Simulation summary

CoPt, slab cut parallel to the (001) plane, ~9 Å slab cut parallel to the {10-10} planes of the hexagonal parent structure by PBEsol → computed energy band gap 0.00 eV
AsIn, slab cut parallel to the (110) plane, thickness t ≈ 11 Å by PBE+D3(BJ) → computed energy band gap 0.68 eV
AlB2P3(11-20) slab [P3m1], film thickness 3.4 Å by PBE → surface energy γ 0.62 J m⁻²
β-brass (CuZn), (110)-oriented surface, film thickness 18.8 Å by PBE → mean NN distance 2.555 Å, slab thickness between the outermost nuclei 17.01 Å, shortest interatomic distance d_min 2.529 Å
LiTi [Pm-3m] by PBEsol → net magnetization 0.14 Bohr magnetons per atom
GeSi2C2Sn [Cm], (010) surface, 6.9 Å film by vdW-DF-C09 → valence band maximum below the vacuum level 4.77 eV
Al2MnO4 spinel [Fd-3m], Fe_Mn defect, 1 out of 8 by AM05 → total spin magnetic moment of the cell 1.001 μ_B, maximum spin magnetic moment on a single atom 4.327 μ_B
diamond cubic Si [Fd-3m], (110) surface, 7.7 Å film, hydrogen-capped by HSE06 → valence band maximum below the vacuum level 5.18 eV
K2TaSbO6 [Fm-3m], N substituting for O, 1 in 24 by SevenNet-l3i5 (machine-learned potential) → substitution energy 4.76 eV
InGaAlN3 [P21], (100) surface, 9.8 Å film by revPBE+D3(BJ) → electron affinity (EA) 3.66 eV
ordered In0.5Al0.5As [Ima2], Al_As⁰ defect (next to 1 Al and 3 In), pure-element reservoirs, 32-atom supercell by PBE+D3(BJ) (remark: doubtful: it includes the strain energy of another functional's geometry) → formation enthalpy 2.67 eV
In4AsSbP2 [Amm2] by PBE → bulk modulus B0 49 GPa
C2FeN2Te2 [C2/m], ultrathin sheet, 2 layers thick by HSE06 (remark: doubtful) → computed lowest direct band-gap energy E_dir 2.835 eV
CuNaO2(100) slab [C2/m], film thickness 8.6 Å by MACE-MPA-0 (machine-learned potential) → surface energy γ 0.25 J m⁻²
InN3ScY [I4mm], Sc_Y⁰ defect, pure-element reservoirs, 30-atom supercell by PET-OMat-S (machine-learned potential) → formation enthalpy -0.32 eV
GaP [R-3m], As_P defect, doped at 1 in 14, biaxially strained by +0.75% in the (0001) plane by HSE06@PBE → computed widest gap in the density of states around EF 1.383 eV, computed HOMO-LUMO energy gap ΔEHL 1.383 eV [experiment: undoped GaP (F-43m): band gap 2.26 eV (approximate)]
ordered Mg0.25Zn0.75O(11-20) slab [P3m1], film thickness 8.2 Å by HSE06@PBE → computed lowest direct band-gap energy E_dir 3.354 eV [experiment: Mg0.25Zn0.75O (alloy, wurtzite, P63mc): band gap 3.8 eV (film, 300 K, optical absorption)]
Nb2TiVSe8 [C2/m] by PET-OMat-S (machine-learned potential) → mean atomic volume 21.7 A^3/atom
Ni [Fm-3m] by PBE → DOS within ~0.4 eV of EF 1.490 states/eV per atom, spin polarisation near the Fermi level -66.21 %, maximum spin magnetic moment on a single atom 0.665 μ_B [experiment: ordered moment 0.6 μB (fcc, for Ni, 0 K, neutron diffraction)]
LaYO3 [P3m1], (11-20) surface, 3.8 Å film by rev-vdW-DF2 → surface energy γ 1.18 J m⁻²
ZrSiC2 [P63mc], (10-10) surface, 11.4 Å film by PBEsol → electron affinity (EA) 3.01 eV
C8Rb(10-10) slab [P6/mmm], film thickness 4.3 Å by PBE → surface energy γ 1.85 J m⁻²
In2Ga2AlAs5 [Cm] by B3LYP → computed energy band gap 1.07 eV
LaSi2NbO8 [I-4m2] by SevenNet-0 (machine-learned potential) → elastic constant C44 39.62 GPa, ν_VRH 0.357, longitudinal sound speed in the polycrystalline material 7.138 km/s, polycrystalline transverse sound velocity 3.369 km/s, ΘD (elastic) 490.7 K